Computed values

NH4Cl (space group P-43m); DFT (LDA); volume 8.5 Å³/atom
CeNiC2 (space group Amm2, no. 38); HSE06+D3; volume 12.9 Å³/atom
α-NaFeO2-type KBiSe2; B3LYP; volume 32.0 Å³/atom [experiment: volume = 30.22 Å³/atom (298 K, diffraction)]
rutile SnO2 (space group P42/mnm, no. 136); PBE0; elastic constant C33 456 GPa; elastic constant C44 102 GPa; elastic constant C66 207 GPa [experiment: C33 = 449.6 GPa (single crystal), C44 = 103.7 GPa (single crystal), C66 = 207.4 GPa (cassiterite (rutile structure), 298 K)]
hexagonal Ni2P; OFR2; formation energy -0.46 eV/atom [experiment: formation enthalpy = -184.9 kJ/mol, or -0.6388 eV/atom (hexagonal, 298 K)]
cotunnite-type CaH2 (space group Pnma, no. 62); AM05; lattice constant a 5.830 Å; lattice constant b 3.543 Å; lattice constant c 6.701 Å [experiment: a = 5.97, b = 3.602, c = 6.834 Å (150 K, diffraction, on the paper's own axes)]
Fe2MnGa (space group Fm-3m, no. 225); DFT (r2SCAN); formation energy -0.05 eV/atom
wakefieldite (CeVO4); r2SCAN+D4; volume 14.6 Å³/atom [experiment: volume = 14.83 Å³/atom (diffraction)]
B3 BeTe; vdW-DF-cx; formation energy -0.37 eV/atom
CdSb (space group Pbca, no. 61), structure from r2SCAN with the rVV10 vdW correction; DD-r2SCANH; calculated least direct gap 0.76 eV
Bi2CdS4 (space group C2/m); optB88-vdW; lattice constant a 13.225 Å; lattice constant b 4.024 Å; lattice constant c 14.712 Å; cell angle β 116.47 degrees [experiment: a = 13.12, b = 3.986, c = 14.623 Å (single crystal, 296.2 K, single-crystal X-ray diffraction, on the paper's own axes)]
MoF5 (space group C2/m, no. 12); HSE06+D3 (remark: D3 may have made this false); volume 14.5 Å³/atom [experiment: volume = 14.65 Å³/atom (diffraction)]
sulvanite (Cu3VS4); DFT (r2SCAN) (remark: without LO-TO splitting); highest zone-center phonon 452 cm-1
Gd(NO3)(OH)2 (space group P21); hybrid DFT (HSE06) (remark: in its own antiferromagnetic order); magnetic moment 0.00 μB/atom
B1 SrS; hybrid DFT (HSE06); lattice constant a 6.033 Å [experiment: a = 6.019 Å]
Ba2InSbSe5 (space group Cmc21, no. 36), structure from r2SCAN with the rVV10 vdW correction; mTASK; calculated least direct gap 2.39 eV